1. ScAlN2 (space group R-3m): rVV10 average volume per atom 10.2 Å³ per atom
2. gallium arsenide: TPSS average volume per atom 23.3 Å³ per atom; vs expt.: volume = 22.59 Å³/atom (diffraction)
3. α-quartz SiO2 (space group P3221), +0.8% biaxial strain in the (0001) plane: r²SCAN average volume per atom 12.8 Å³ per atom; vs expt.: unstrained SiO2 (P3121): volume = 12.58 Å³/atom (diffraction)
4. CoCu (space group Pm-3m): WC average volume per atom 11.0 Å³ per atom
5. C4 Hf1 Ta2 W1 (space group R3m): LAK average volume per atom 11.4 Å³ per atom
6. Ni4GeSi3 (space group Pm), +3% biaxial strain in the (001) plane: PBE average volume per atom 13.0 Å³ per atom
7. Al1 Co2 Ti1 (space group P4/mmm), uniaxially strained by -1.5% along [001]: LDA average volume per atom 11.5 Å³ per atom
8. tantalum nitride (space group P-62m): PBEsol average volume per atom 11.2 Å³ per atom; vs expt.: volume = 11.34 Å³/atom (diffraction)